Computed values

Within SevenNet-0 (machine-learned potential), FeAuNi2 (R-3m, #166) (remark: without LO-TO splitting) is found to have a highest-frequency Γ mode without LO–TO splitting of 258 cm⁻¹. SbTiNbO6 (P-1, #2) was studied in GGA-PBEsol, where its average volume per atom equals 12.2 Å³/atom. Within PET-MAD-S 1.6 (machine-learned potential), TiMo2Si6 (C222, #21) is found to have an average volume per atom of 13.4 Å³/atom. Within PBE0, H12CrN4Cl2I (C2/m, #12) is found to have a computed VBM–CBM gap of 4.79 eV. Ge4Si5C5 (Cm, #8) (-3.6% strain applied along the [100] axis) was studied in GGA-PBE, where its N(E) within ~0.4 eV of EF equals 0.139 states/eV per atom. A sheet of Zr4N4Cl3Br was studied in PET-MAD-S 1.6 (machine-learned potential), where its average in-plane Young's modulus of the sheet equals 134.0 N/m. MoSn3S8 (R-3m, #166) (-3.6% (11-20) biaxial strain, out-of-plane dimension fixed) was studied in GGA-PBE, where its net magnetization equals 0.16 μB/atom. LiCuGa2Se4 (I-4, #82) was studied in SevenNet-l3i5 (machine-learned potential), where its lowest zone-centre optic mode frequency (negative when imaginary) equals 62.40 cm⁻¹. Within GGA-PBE, NiCoIn (P6_3/mmc, #194) is found to have an average volume per atom of 14.1 Å³/atom. antifluorite K2Te (-1% (110) biaxial strain) was studied in GGA-PBE, where its strain energy Es equals 0.695 meV per atom and its average in-plane stress (σxx + σyy)/2 (tensile > 0) equals -0.242 GPa. Experimentally, CaRuO3 (Pnma) has a volume of 11.29 Å³/atom (diffraction). Within MACE-MPA-0 (machine-learned potential), cubic CaRuO3 (Pm-3m, #221) is found to have an average volume per atom of 12.2 Å³/atom. Within LAK, GaY5N6 (Amm2, #38) is found to have a hole eff. mass (directional harmonic avg.) of 0.428 m₀. Within PBE+U, K3GdF6 (P2_1/c, #14) is found to have a maximum local spin moment of 6.830 μB. ordered MnSe0.25Te0.75 (P4mm, #99) was studied in rev-vdW-DF2, where its a-axis lattice constant equals 4.063 Å, its unit-cell parameter c equals 12.05 Å, its ρ_calc equals 5.686 g/cm^3 and its average nearest-neighbor distance equals 2.587 Å. As measured, AlTaO4 (C2/m) has a volume of 11.73 Å³/atom (diffraction). AlTaO4 (Pnc2) was studied in GGA-PBEsol, where its average volume per atom equals 10.1 Å³/atom. InGa2AlS6 (Cm, #8) was studied in HSE06@PBE, where its computed VBM–CBM gap equals 2.16 eV.